Simulation summary

We ran PBE on Ti₂ZrHfSi₄ [Pm] (+1% (001) biaxial strain) and found that its D(E) averaged from about 0.2 eV below to about 0.2 eV above E_F is 0.295 states/eV per atom, its ΔE vs. the undeformed cell is 2.575 meV atom⁻¹ and its average of the two in-plane principal stresses (tension taken as positive) is 2.604 GPa.

When C15 LaPt2 [Fd-3m] is calculated with vdW-DF, the D(E) averaged from about 0.2 eV below to about 0.2 eV above E_F is 0.412 states/eV per atom.

When Au₃Sb [Pmm2] is calculated with optB88-vdW, the D(E) averaged from about 0.2 eV below to about 0.2 eV above E_F is 0.313 states/eV per atom and the mean magnitude of the group velocity on the Fermi surface is 8.224 10⁵ m/s.

When TiMoC [P3m1] is calculated with PBE, the D(E) averaged from about 0.2 eV below to about 0.2 eV above E_F is 0.632 states/eV per atom and the mean magnitude of the group velocity on the Fermi surface is 1.996 10⁵ m/s.

We ran PBE on NbMnPb [P-62m] and found that its D(E) averaged from about 0.2 eV below to about 0.2 eV above E_F is 0.738 states/eV per atom, its near-E_F spin polarization is 3.92 % and its maximum local spin moment is 3.522 μB.

When Cu₂LaSi₂ [I4/mmm] is calculated with MS2, the D(E) averaged from about 0.2 eV below to about 0.2 eV above E_F is 0.265 states/eV per atom.

We ran PBE on VNbTi₂N₄ [C2/m] (ε_biax = +1.6% in the (100) plane, all other strains zero) and found that its D(E) averaged from about 0.2 eV below to about 0.2 eV above E_F is 0.479 states/eV per atom.

When NiFeTe₂ [P-3m1] (-3% (10-10) biaxial strain) is calculated with PBE, the D(E) averaged from about 0.2 eV below to about 0.2 eV above E_F is 0.896 states/eV per atom and the mean magnitude of the group velocity on the Fermi surface is 3.203 10⁵ m/s.

We ran WC on In₂CaSi₂ [P4mm] (+1% (001) biaxial strain) (remark: doubtful) and found that its D(E) averaged from about 0.2 eV below to about 0.2 eV above E_F is 0.193 states/eV per atom.

When ReCl₆ [R-3] (uniaxial [0001] strain of -2%) is calculated with LDA, the D(E) averaged from about 0.2 eV below to about 0.2 eV above E_F is 0.730 states/eV per atom and the maximum local spin moment is 0.000 μB.

When CoHfGe₂Si₂ [C2] (under 5 GPa) is calculated with LDA, the D(E) averaged from about 0.2 eV below to about 0.2 eV above E_F is 0.564 states/eV per atom.

We ran PBEsol on HfZrGe₂Si₂ [C2] (uniaxial [001] strain of -0.75%) and found that its D(E) averaged from about 0.2 eV below to about 0.2 eV above E_F is 0.310 states/eV per atom, its ΔE vs. the undeformed cell is 0.898 meV atom⁻¹ and its stress along the uniaxial loading direction (positive for tension) is -2.213 GPa.

We ran LDA on WNbCN [Pmm2] (-3% (010) biaxial strain) and found that its D(E) averaged from about 0.2 eV below to about 0.2 eV above E_F is 0.120 states/eV per atom.

When PbSi₃C₂Ge₂ [P3m1] is calculated with PBE, the D(E) averaged from about 0.2 eV below to about 0.2 eV above E_F is 0.164 states/eV per atom.

We ran PBEsol on Ti₄C₃ [R-3m] (+3% (10-10) biaxial strain) and found that its D(E) averaged from about 0.2 eV below to about 0.2 eV above E_F is 0.723 states/eV per atom, its ΔE vs. the undeformed cell is 9.314 meV atom⁻¹ and its average of the two in-plane principal stresses (tension taken as positive) is 3.615 GPa.

When rocksalt HfN is calculated with PBEsol, the D(E) averaged from about 0.2 eV below to about 0.2 eV above E_F is 0.301 states/eV per atom, the mean magnitude of the group velocity on the Fermi surface is 11.04 10⁵ m/s, the shear modulus (VRH average) is 164.9 GPa, the E_VRH is 415.0 GPa, the c11 is 633.2 GPa and the c12 is 112.1 GPa. In the lab, it shows a shear modulus of 202 GPa (cubic), a Young's modulus of 498 GPa (rock salt, orientation average from single-crystal elastic constants), a C11 of 679 GPa (295 K, neutron scattering) and a C12 of 119 GPa (rock salt).

When ZnCdO₂ [P4/mmm] is calculated with WC (remark: doubtful), the D(E) averaged from about 0.2 eV below to about 0.2 eV above E_F is 0.046 states/eV per atom.

We ran LDA on ZnPt [P6₃/mmc] (with the lattice vectors of PtSn) (remark: doubtful) and found that its D(E) averaged from about 0.2 eV below to about 0.2 eV above E_F is 0.365 states/eV per atom.

When CrH2 [Fm-3m] (on the lattice of VH2) is calculated with r²SCAN, the D(E) averaged from about 0.2 eV below to about 0.2 eV above E_F is 0.243 states/eV per atom, the mean magnitude of the group velocity on the Fermi surface is 5.288 10⁵ m/s, the near-E_F spin polarization is 24.51 % and the maximum local spin moment is 2.463 μB.

We ran PBE on Pd₃Pt₃CoMn [P-4m2] (uniaxial [001] strain of -3.6%) and found that its D(E) averaged from about 0.2 eV below to about 0.2 eV above E_F is 1.169 states/eV per atom, its near-E_F spin polarization is -28.09 %, its maximum local spin moment is 3.842 μB, its ΔE vs. the undeformed cell is 7.615 meV atom⁻¹ and its stress along the uniaxial loading direction (positive for tension) is -4.393 GPa.

When Ni₆PtFe [Fm-3m] (uniaxial [111] strain of -1.5%) is calculated with PBEsol, the D(E) averaged from about 0.2 eV below to about 0.2 eV above E_F is 1.136 states/eV per atom, the near-E_F spin polarization is -67.70 %, the maximum local spin moment is 2.958 μB, the ΔE vs. the undeformed cell is 2.956 meV atom⁻¹ and the stress along the uniaxial loading direction (positive for tension) is -5.619 GPa.

When CrMoSi₂ [P2₁] is calculated with r²SCAN, the D(E) averaged from about 0.2 eV below to about 0.2 eV above E_F is 0.810 states/eV per atom.

When PbNaO2 [P4/mmm] is calculated with rSCAN, the D(E) averaged from about 0.2 eV below to about 0.2 eV above E_F is 0.165 states/eV per atom and the mean magnitude of the group velocity on the Fermi surface is 8.209 10⁵ m/s.

When SnCu₂Ag [Pm] (uniaxial [010] strain of +1.6%) is calculated with LDA, the D(E) averaged from about 0.2 eV below to about 0.2 eV above E_F is 0.239 states/eV per atom, the ΔE vs. the undeformed cell is 0.842 meV atom⁻¹ and the stress along the uniaxial loading direction (positive for tension) is 1.173 GPa.

When Ni₃CoGe₂Si₂ [Pm] (ε_biax = +1.5% in the (001) plane, all other strains zero) is calculated with r²SCAN, the D(E) averaged from about 0.2 eV below to about 0.2 eV above E_F is 0.275 states/eV per atom.

We ran PBE on SmO [Fm-3m] (under 12 GPa) and found that its D(E) averaged from about 0.2 eV below to about 0.2 eV above E_F is 3.175 states/eV per atom, its mean magnitude of the group velocity on the Fermi surface is 0.663 10⁵ m/s, its near-E_F spin polarization is 94.90 % and its maximum local spin moment is 5.454 μB.

When PdPtSi [Amm2] (-0.8% (001) biaxial strain) is calculated with LDA, the D(E) averaged from about 0.2 eV below to about 0.2 eV above E_F is 0.206 states/eV per atom.

When PdTiGe₂ [Pmn2₁] (shear strain of +1.12% between the [001] and [100] directions) is calculated with PBEsol, the D(E) averaged from about 0.2 eV below to about 0.2 eV above E_F is 0.353 states/eV per atom, the ΔE vs. the undeformed cell is 0.123 meV atom⁻¹ and the τ is 0.206 GPa.

When NbZr₂Ta₃N₃ [Cm] is calculated with PBEsol, the D(E) averaged from about 0.2 eV below to about 0.2 eV above E_F is 0.316 states/eV per atom.

We ran PBE on CdMg₂ [Cmcm] (uniaxial [010] strain of +1.6%) and found that its D(E) averaged from about 0.2 eV below to about 0.2 eV above E_F is 0.331 states/eV per atom, its ΔE vs. the undeformed cell is 1.110 meV atom⁻¹ and its stress along the uniaxial loading direction (positive for tension) is 1.010 GPa.

We ran PBEsol on tetragonal WSi₂ and found that its D(E) averaged from about 0.2 eV below to about 0.2 eV above E_F is 0.084 states/eV per atom and its relative total energy (P6222 phase taken as zero) is -67.96 meV atom⁻¹.

When PtVHfTe₆ [P3m1] is calculated with PBE+D3(BJ), the D(E) averaged from about 0.2 eV below to about 0.2 eV above E_F is 0.507 states/eV per atom, the near-E_F spin polarization is 51.54 % and the maximum local spin moment is 1.654 μB.